According to HSE, the complex formed by the hydrogen interstitial and a silicon vacancy defect (H_i–v_Si) in 3C-carborundum [F-43m] (remark: v_Si–H_i(+1) can rearrange into a lower defect; v_Si–H_i can rearrange into a lower defect) has a net spin moment (charge +1) of 0 μB.
At the r²SCAN level, N on O's site next to Si on Ge's site in rutile GeO2 [P42/mnm] (remark: N_O–Si_Ge(+4) has rearranged away from the named sites) shows a metastable transition level above valence band (+4/+3) of -0.17 eV.
According to r²SCAN with HSE06 band edges, chlorine substituting for oxygen (Cl_O) in trigonal ordered Ge0.5Si0.5O2 [P3121] (site 6c at 0.13 0.72 0.79, in the growth that favours it most) has a formation energy with Fermi level at valence band top (charge +1) of -1.64 eV, a formation energy with Fermi level at valence band top (charge 0) of 3.00 eV and a formation energy with Fermi level at valence band top (charge -1) of 7.89 eV.
At the r²SCAN with HSE06 band edges level, Ca on Ti's site in orthorhombic CaTiO3 [Pnma] (remark: further charges may be stable; By its imaginary polar vibration the perfect crystal would distort at 0 K, and these numbers are for the undistorted form) shows an emission width at 300 K (electron capture at charge -1) of 0.73 eV.
At the HSE06 on a learned potential's paths level, tin vacancy migration in cubic Sn3PbTe4 [Pm-3m] (ion charge: 2, path: the easiest) shows a migration barrier of 1.29 eV.
According to HSE, O vacancy in CrVO4-type InPO4 [Cmcm] (site 8f at 0 0.25 0.06) (remark: further charges may be stable) has a transition level above valence band (+2/+1) of 1.60 eV, a transition level below conduction band (+2/+1) of 2.86 eV, a transition level above valence band (+1/0) of 1.72 eV and a transition level below conduction band (+1/0) of 2.74 eV.
At the r²SCAN level, a (0001)-oriented surface of ZnTi2N MAX phase (outermost layer Zn, subsurface Ti) shows a work function of 4.47 eV.
According to r²SCAN with HSE06 band edges, a phosphorus vacancy defect (v_P) in triclinic RuSi4P4 [P1] (site 1a at 0.16 0.02 0.32, in the growth that favours it most) has a formation energy with Fermi level in mid gap of 2.76 eV.
According to HSE, a (001)-oriented surface of monoclinic NbLaBa2O6 [C2/m] (outermost layer a half-occupied layer of La, subsurface O, from the bulk band edges) has an electron affinity of -0.78 eV.
At the r²SCAN+rVV10 with HSE06 band edges level, F on Te's site in Cd3BeTe4 [P-43m] shows a transition level above valence band (+1/-1) of 0.88 eV and a transition level below conduction band (+1/-1) of 1.22 eV.
According to r²SCAN with HSE06 band edges, the oxygen self-interstitial (O_i) in huanzalaite (magnesium wolframate) (in the growth that favours it most) has a formation energy with Fermi level in mid gap of 3.29 eV.
At the HSE level, the (0001) surface of SrCu2GeS4 [P3221] (ending in half a plane of Sr over S, from the bulk band edges) shows an electron affinity of 1.92 eV.
At the r²SCAN+rVV10 level, monoclinic CH2HgN5 [P21/c] shows a volume of 11.8 Å³ per atom. Experimentally, it has a volume of 12.14 Å³/atom (298 K, diffraction).
According to r²SCAN, a random alloy of ScCo0.5Pt0.5Si [Pnma] has a mean nearest neighbour distances (Co–Si) of 2.36 Å and a mean nearest neighbour distances (Pt–Si) of 2.48 Å.
According to r²SCAN, the (001) surface of RuIn3 [P42/mnm] (ending in half a plane of In over In and, on the other side, ending in half a plane of In over RuIn) has a mean surface energy of 1.32 J/m² and a mean tensile surface stress averaged over directions of 0.7 N/m.
According to PBE0, the complex formed by zirconium substituting for yttrium and zirconium substituting for yttrium (Zr_Y–Zr_Y) in bixbyite yttrium sesquioxide has a transition level above valence band (+2/0) of 5.22 eV, a transition level above valence band (0/-1) of 5.82 eV and a transition level above valence band (-1/-2) of 5.97 eV.
According to r²SCAN+U+rVV10, monoclinic FeRe2O8 (ferrous perrhenate) [C2/m] has a volume of 14.4 Å³ per atom.
At the r²SCAN level, a (010)-oriented surface of triclinic Mo3KCsO10 [P-1] (outermost layer K, subsurface O, from the bulk band edges) shows an ionization potential of 6.44 eV.
According to HSE, a (210)-oriented surface of defect spinel Ti3Zn2O8 (outermost layer O (out of TiO), subsurface O, Zn, TiO3, Ti (out of TiO) and 3 O, from the bulk band edges) has an ionization potential of 8.71 eV.
At the r²SCAN level, a (101)-oriented surface of tetragonal ZrMgN2 [I41/amd] (outermost layer MgN, subsurface ZrN, from the bulk band edges) shows an electron affinity of 3.23 eV.
According to r²SCAN, the (010) surface of Sr2GdRuO6 [P21/c] (ending in O over O and Sr) has a filled surface states above valence top of 0.22 eV and a tensile surface stress averaged over directions of 0.4 N/m.
According to r²SCAN with HSE06 band edges, the hydrogen interstitial (H_i) in rhombohedral lithium metaniobate [R3c] (in the growth that favours it most) has a formation energy with Fermi level at valence band top (charge +1) of -2.62 eV, a formation energy with Fermi level at valence band top (charge 0) of 1.70 eV and a formation energy with Fermi level at valence band top (charge -1) of 6.31 eV.
According to r²SCAN, a neutral palladium vacancy defect (v_Pd) in L21 AlPd2Sc (Pd-rich) has a defect formation energy of 1.51 eV.
According to HSE, Ga on Si's site next to interstitial C in diamond cubic Si [Fd-3m] (remark: the host may rearrange around Ga_Si–C_i(+1)) has a binding energy (positive if they attract) (Fermi level at the valence band's top) of 1.23 eV.
At the r²SCAN with HSE06 band edges level, interstitial Al in β-Ga2O3 [C2/m] (in the growth that favours it most) (remark: further charges may be stable) shows a formation energy with Fermi level at valence band top (charge +3) of -6.06 eV.
According to r²SCAN+rVV10, a (100)-oriented surface of monoclinic HfAg2Te3 [C2/m] (outermost layer Ag, subsurface Te) has a tensile surface stress averaged over directions of -0.3 N/m.
According to r²SCAN, a (110)-oriented surface of defect zinc-blende Si3P4 (outermost layer a half-occupied layer of SiP2, subsurface P) has a computed gap at face of 0.41 eV.
At the r²SCAN+rVV10 level, the (0001) surface of HgGa2Se2 [R-3m] (ending in Se over Ga and, on the other side, ending in Hg over Se) shows a mean surface energy of 0.16 J/m², a cleavage energy of 19.9 meV/Å² and a mean tensile surface stress averaged over directions of 0.0 N/m.
At the r²SCAN level, a (100)-oriented surface of tetragonal Ni8Ge [I4/mmm] (outermost layer a half-occupied layer of Ni2Ge, subsurface 3 Ni) shows a tensile surface stress averaged over directions of 2.4 N/m.
At the r²SCAN level, the (110) surface of Ni5Pt [C2/m] (ending in Ni over Ni and Pt) shows a work function of 4.50 eV.
At the r²SCAN level, a (011)-oriented surface of orthorhombic Nb2MgO4 [Pbcm] (outermost layer 2 O, subsurface MgNb, from the bulk band edges) shows an ionization potential of 4.51 eV.
According to r²SCAN with HSE06 band edges, a magnesium vacancy defect (v_Mg) in rock-salt magnesium monosulfide has a transition level above valence band (+3/+2) of 0.02 eV, a transition level below conduction band (+3/+2) of 3.79 eV, a transition level above valence band (+2/-1) of 0.68 eV, a transition level below conduction band (+2/-1) of 3.13 eV, a transition level above valence band (-1/-2) of 1.02 eV and a transition level below conduction band (-1/-2) of 2.79 eV.